According to GGA-PBEsol, tetragonal NaZnAs (P4/nmm) has a calculated minimum direct band gap of 0.424 eV.
According to PBE0@PBE, brucite MgH2O2 has a calculated minimum direct band gap of 7.285 eV.
At the PBE0 level, trigonal GaAl2P2As (P3m1) (+3% equibiaxial strain in (0001), other strain components zero) shows a calculated minimum direct band gap of 2.568 eV.
As measured, Al0.5In0.5N (alloy, wurtzite, P63mc) has an optical gap of 2.56 eV (film, sputtered on sapphire, degenerate n-type 10^20-10^21 cm-3, Burstein-Moss shifted). At the GW (G₀W₀@PBE) level, InAlN2 (P3m1) shows a calculated minimum direct band gap of 1.878 eV.
According to HSE06@PBE, cubic dicalcium germanide (Fm-3m) has a calculated minimum direct band gap of 1.141 eV.
Experiment gives Ga2AlN3 (alloy, P63mc) a band gap of 4.09 eV (film, photoluminescence peak). According to GGA-PBE, tetragonal Ga2AlN3 (I-4m2) has a calculated minimum direct band gap of 2.148 eV.
At the GGA-PBEsol level, half-Heusler HfNiSi (at 2 GPa) shows a calculated minimum direct band gap of 1.067 eV.
Measurements on unstrained KF (Fm-3m) find a band gap of 10.9 eV. According to GW (G₀W₀@LDA), cubic potassium fluoride (Fm-3m) (under biaxial strain of +2% in the (001) plane) has a calculated minimum direct band gap of 9.990 eV.
Experiment gives AlAs (F-43m) at ambient pressure a smallest direct gap of 3.02 eV (300 K). According to rVV10, zinc-blende aluminum arsenide (at 1 GPa) has a calculated minimum direct band gap of 1.653 eV.
According to HSE06@PBE, tetragonal beryllium sulfate (I-4) (under biaxial strain of -2% in the (001) plane) has a calculated minimum direct band gap of 9.345 eV.
At the PBE0 level, cubic lithium sulfide shows a calculated minimum direct band gap of 6.163 eV.
When GaP (F-43m) at ambient pressure is measured, the smallest direct gap is 2.9 eV. According to GW (G₀W₀@PBEsol), cubic gallium phosphide (at 2 GPa) has a calculated minimum direct band gap of 2.938 eV.
According to GW (G₀W₀@PBE), 2H-germanium carbide (under biaxial strain of -1% in the (0001) plane) has a calculated minimum direct band gap of 4.151 eV.
As measured, InAs (wurtzite, P63mc) has a band gap of 0.48 eV (nanostructure, 10 K, polarized photocurrent spectroscopy). According to PBE0, wurtzite InAs (P63mc) has a calculated minimum direct band gap of 1.073 eV.
According to PW91, rhombohedral Sc2InAlN4 (R3m) has a calculated minimum direct band gap of 1.616 eV.
Measurements on unstrained PtS (P42/mmc) find an optical gap of 0.8 eV (298 K). According to GW (G₀W₀@PBE), tetragonal platinum(II) sulfide (P4_2/mmc) (uniaxial strain ε = -1.5% along [001]) has a calculated minimum direct band gap of 1.237 eV.
According to GW (G₀W₀@PBE), GeSi3 (P3m1) (-2% biaxial strain in the (0001) plane) has a calculated minimum direct band gap of 1.637 eV.
At the HSE06@PBE level, cubic lithium bismuthide (Fm-3m) (fixed Li3Sb cell) shows a calculated minimum direct band gap of 2.059 eV.
At the r²SCAN level, half-Heusler ZrCoSb (F-43m) (fixed ZrCoBi cell) shows a calculated minimum direct band gap of 1.809 eV.
Experimentally, unstrained ZnO (zinc blende, F-43m) has a band gap of 3.27 eV. According to RPBE, B3 zinc oxide (under biaxial strain of +2.25% in the (001) plane) has a calculated minimum direct band gap of 0.561 eV.
According to WC, cubic perovskite cesium magnesium fluoride has a calculated minimum direct band gap of 6.858 eV.
Experimentally, unstrained InP (zincblende, F-43m) has a band gap of 1.34 eV (300 K, direct). At the GW (G₀W₀@PBE) level, zinc-blende indium phosphide (under biaxial strain of +1% in the (110) plane) shows a calculated minimum direct band gap of 1.121 eV.
According to GW (G₀W₀@PBEsol), β-quartz-type beryllium fluoride has a calculated minimum direct band gap of 12.89 eV.
At the RPBE level, GaBAs2 (P-4m2) (-1% biaxial strain in the (001) plane) shows a calculated minimum direct band gap of 0.697 eV.